{"formula": "GeSi4Sn3", "sg": "P2, No. 3", "xc": "GFN1-xTB (tight binding)", "volume [Å³/atom]": 24.8}
{"formula": "Mo2W3N5", "sg": "P-6m2", "xc": "r2SCAN meta-GGA", "density [g/cm³]": 13.28, "mean distance to the nearest neighbour [Å]": 2.166, "lattice constant a [Å]": 2.852, "lattice constant c [Å]": 14.43, "mean distance from the Mo site to its 6 nearest neighbours [Å]": 2.237}
{"formula": "GeO12Se4Si", "sg": "P-1, No. 2", "xc": "DSH", "calculated band gap [eV]": 7.93}
{"formula": "Cd3SeTe5Zn3", "sg": "P3m1, No. 156", "case": "P = 0.5 GPa", "xc": "GGA-PBEsol", "volume [Å³/atom]": 29.7}
{"formula": "Ba2CaO4Sr", "sg": "P2/m, No. 10", "case": "under +1.8% shear between [100] and [010]", "xc": "GGA-PBEsol", "remark": "without LO-TO splitting", "highest zone-center phonon [cm-1]": 429}
{"formula": "Al3Mo2Pt2Ti", "sg": "P4mm, No. 99", "xc": "MACE-MPA-0 (machine-learned potential)", "volume [Å³/atom]": 15.0}
{"formula": "Ge5Si3Y4", "sg": "C2, No. 5", "xc": "GGA-PBEsol", "calculated band gap [eV]": 0.00}
{"formula": "Ge2Sn", "sg": "P-3m1, No. 164", "case": "biaxially strained by +0.5% in the (0001) plane", "xc": "GGA-PBEsol", "density of states within about 0.2 eV of the Fermi level [states/eV per atom]": 0.063, "energy relative to the unstrained cell [meV/atom]": 0.526, "mean in-plane stress, positive in tension [GPa]": 0.615}
{"formula": "Rb2ZrCl4Br2", "sg": "I4/mmm", "measured": "Rb2ZrCl4Br2 (alloy, Fm-3m): optical gap = 3.78 eV (optical band gap)", "xc": "RS-DDH", "calculated band gap [eV]": 5.71}
{"formula": "Cd2MgO6Zn3", "sg": "P3m1, No. 156", "xc": "MACE-MPA-0 (machine-learned potential)", "lowest optical phonon at the zone centre (negative if imaginary) [cm⁻¹]": 29.32}
{"formula": "Pd3Cu", "sg": "Pm-3m", "xc": "optPBE-vdW", "volume [Å³/atom]": 14.7}
{"formula": "FrLiHgS2", "sg": "I-4m2", "case": "+1.5% shear strain between [110] and [001]", "xc": "r2SCAN meta-GGA", "lowest optical phonon at the zone centre (negative if imaginary) [cm⁻¹]": 38.92, "mean electronic relative permittivity": 5.160, "long-wavelength refractive index (mean over directions)": 2.272}
{"formula": "GeSiSnSr2", "sg": "Pm, No. 6", "xc": "HSE06 hybrid DFT", "density of states within about 0.2 eV of the Fermi level [states/eV per atom]": 0.257, "shear modulus (Hill average) [GPa]": 24.20, "Young's modulus (Hill average) [GPa]": 59.90, "Poisson's ratio (Hill average)": 0.237, "longitudinal speed of sound in a polycrystal [km/s]": 3.860, "transverse speed of sound in a polycrystal [km/s]": 2.265}
{"formula": "NaGaPbO4", "sg": "I-4", "xc": "GGA-PBEsol", "formation energy [eV/atom]": -1.36}
{"formula": "Hg4MgSe4Te", "sg": "I-4m2, No. 119", "xc": "r2SCAN meta-GGA", "volume [Å³/atom]": 30.0}
{"formula": "MgSSeZn", "sg": "P1, No. 1", "case": "biaxially strained by -1.2% in the (001) plane", "xc": "r2SCAN meta-GGA", "energy relative to the unstrained cell [meV/atom]": 1.964, "mean in-plane stress, positive in tension [GPa]": -1.173}